DFT results

## 10H-ZnS, at a pressure of 3 GPa
r2SCAN+D3(BJ)-ATM results
V/N: 19 Å³/atom
experiment: ZnS (10-layer polytype, P63mc) at ambient pressure: volume = 19.76 Å³/atom (diffraction)

## alpha-quartz GeO2 (#154), (10-10) in-plane biaxial strain of +2%
PET-OMat-S (machine-learned potential) results
V/N: 15 Å³/atom
experiment: unstrained GeO2 (P3121): volume = 13.54 Å³/atom (298 K, diffraction)

## normal spinel Mg2SnO4
revTPSS results
V/N: 11 Å³/atom

## InGaAsSb (Pmm2), at 1.5 GPa
DFT (PBE) results
V/N: 29 Å³/atom

## Ga4PAs3 (#6)
TPSS results
V/N: 23 Å³/atom

## cubic perovskite PbSnO3, at a pressure of 5 GPa
DFT (PBEsol) results
V/N: 13 Å³/atom
experiment: PbSnO3 (Fd-3m) at ambient pressure: volume = 15.39 Å³/atom (diffraction)

## SnSi5C6 (#5)
GFN1-xTB (tight binding) results
V/N: 12 Å³/atom

## CdP2SnS6 (#146)
rev-vdW-DF2 results
V/N: 23 Å³/atom

## Ga3AlO6 (#8)
MACE-MPA-0 (machine-learned potential) results
V/N: 11 Å³/atom

## tetragonal ZrO2
DFT (PBE) results
V/N: 12 Å³/atom
experiment: volume = 11.13 Å³/atom (diffraction)

## TiTaNbSi3 (#107)
SevenNet-l3i5 (machine-learned potential) results
V/N: 17 Å³/atom

## CuAu-type CuGaSe2
DFT (PBE) results
V/N: 23 Å³/atom
experiment: CuGaSe2 (I-42d): volume = 21.76 Å³/atom (293 K, diffraction)

## PrFeNi3B (#191)
DFT (PBE) results
V/N: 13 Å³/atom

## Pb2STe (#129), at a pressure of 1.5 GPa
DFT (PBEsol) results
V/N: 29 Å³/atom

## Cu
PET-OMat-S (machine-learned potential) results
V/N: 12 Å³/atom
experiment: volume = 11.81 Å³/atom (diffraction)

## TiSiC2 (#160), uniaxial strain ∥ [0001]: -0.8%
DFT (PBE) results
V/N: 12 Å³/atom